Calculated properties

MgGa2SnAs4 [I-42m]; PBE0; cell volume per atom 25.1 Å³/atom
Ge₂SiC [#115], external pressure of 3 GPa; TPSS; cell volume per atom 16.4 Å³/atom
Cu2CdSiSSe3 [Cm], +0.8% uniaxial strain along [100]; PET-MAD-S 1.6+D3(BJ) (machine-learned potential); cell volume per atom 21.2 Å³/atom
AlB₃P₂Sb₂ [#35]; DFT-r2SCAN; density of states within about 0.2 eV of the Fermi energy 0.017 states/eV per atom; Hill shear modulus 77.55 GPa; aggregate Young's modulus Y (VRH) 186.5 GPa; VRH Poisson's ratio 0.203; empirical-model Hv 11.71 GPa; longitudinal sound velocity v_l (polycrystalline) 6.842 km/s
A15 trivanadium silicide [#223]; PET-OMat-S (machine-learned potential); lowest zone-centre optic mode frequency (negative when imaginary) 161.3 cm-1
Mg2ZrSO3 [Cm]; optPBE-vdW; average electron effective mass 0.66 m_0
SrTlClBr2 [P21/m]; vdW-DF3-opt1; hole effective mass m_h* harmonically averaged over directions 1.758 m_0
beryllia [#176], external pressure of 3 GPa; PET-OMat-S+D3(BJ) (machine-learned potential); cell volume per atom 8.0 Å³/atom [experimental value: BeO (P63mc) at ambient pressure: volume = 6.90 Å³/atom (diffraction)]
Cs₂MgZnAg₂Se₄ [#21]; PET-OMAD-S+D3(BJ) (machine-learned potential); cell volume per atom 26.3 Å³/atom
zirconium disilicide [#181]; DFT-HSE06; cell volume per atom 16.4 Å³/atom [experimental value: ZrSi2 (Cmcm): volume = 16.79 Å³/atom (diffraction)]
MgRuAs [#129]; DFT-r2SCAN; cell volume per atom 17.0 Å³/atom
ScCu2GaO4 [P-3m1]; DD-RSH-CAM; calculated electronic band gap 3.35 eV
Na₂ThP₂ [#164], under uniaxial strain of +4.5% in the [0001] direction; DFT-PBEsol; lowest zone-centre optic mode frequency (negative when imaginary) 120.2 cm-1; average electronic part of the relative permittivity 9.784; polarization-averaged long-wavelength refractive index 3.128
InSi2 [R-3m]; DFT-PBEsol; density of states within about 0.2 eV of the Fermi energy 0.265 states/eV per atom; avg. Fermi velocity v_F 12.08 10⁵ m/s; Hill shear modulus 28.36 GPa; aggregate Young's modulus Y (VRH) 73.12 GPa; c11 125.5 GPa; c12 36.34 GPa
ZnScGaSe₃Te [#1]; HISS; calculated electronic band gap 2.82 eV
In₂Ga₂SbAs₃ [#160]; DFT-PBEsol; c44 26.53 GPa; VRH Poisson's ratio 0.277; empirical-model Hv 4.488 GPa; longitudinal sound velocity v_l (polycrystalline) 4.175 km/s; shear sound speed (polycrystalline) 2.320 km/s; elastic Debye temperature θ_D 256.7 K